Calculated properties

Compound; Space group; System; Functional; Remark; Result; measured
rosiaite-type NiSb2O6; P-31m; -; GGA-PBEsol; -; highest spin moment of any atom 1.599 μ_B; NiSb2O6 (P42/mnm): ordered moment = 1.6 μB (for Ni, 1.5 K, neutron powder diffraction)
Li3AsO4; P-43n; +3% biaxial strain in the (001) plane; rMGGAC; -; computed energy gap 5.10 eV; -
La3CuHfS7; P63; -; GGA-PBEsol; -; formation energy -1.83 eV per atom; -
Ba₄Hf₃Se₁₀; I4/mmm; -; LDA; -; computed minimum vertical band gap 0.535 eV; -
C₆H₆In₂F₂O₄; P1̄; -; rVV10; doubtful; m_h* (harmonic average over directions) 3.259 mₑ; -
Pt₄Si; P4/nmm; -; MACE-MPA-0 (machine-learned potential); -; "C44 57.01 GPa; ν_H 0.373; polycrystalline longitudinal sound velocity 4.169 km/s; transverse acoustic velocity v_T in polycrystalline form 1.877 km/s; Debye temperature Θ_D from the average sound velocity 252.0 K"; -
CaCoIn; Pnma; on the lattice of CaRhIn; r²SCAN; -; computed energy gap 0.00 eV; -
AuCu3-type UIn₃; -; -; r²SCAN; not the ground state; volume per atom 25.1 Å³/atom; volume = 24.35 Å³/atom (diffraction)
D022 NbPd3; I4/mmm; +2.4% biaxial strain in the (001) plane; TM; -; "density of states N(E) averaged over approximately E_F ± 0.2 eV 0.495 states/eV per atom; average v_F 4.327 10⁵ m/s; strain energy 15.12 meV/atom; average in-plane normal stress (+ tensile, − compressive) 6.472 GPa"; -
NaAgI₆; P1̄; +0.75% biaxial strain in the (001) plane; HSE; -; computed energy gap 0.88 eV; -
AlPO4; Cmcm; -; r²SCAN; -; "unit-cell edge length a 5.101 angstrom; cell length b 7.561 angstrom; lattice constant c 5.981 angstrom; density ρ 3.511 g/cm3; mean nearest-neighbour distance 1.575 angstrom"; AlPO4 (berlinite, P3121): density = 2.62 g/cm³ (calculated from X-ray cell)
Ca₃ScNSb₂; Immm; +0.5% uniaxial strain along [010]; HSE; -; volume per atom 24.4 Å³/atom; -
Li4FeAs2; Immm; -; GGA-PBEsol; -; minimum optical phonon frequency ω_min at the Γ point (imaginary modes negative) 87.05 1/cm; -
TaNi₃Si₂; C2/m; -; GGA-PBEsol; -; formation energy -0.57 eV per atom; -
BeSc₂SiN₄; I4̄2m; -; mBJ; -; conduction-band effective mass 0.63 mₑ; -
brannerite-type ZnV₂O₆; -; -; HSE; -; computed energy gap 3.63 eV; band gap = 2.09 eV (powder, diffuse reflectance)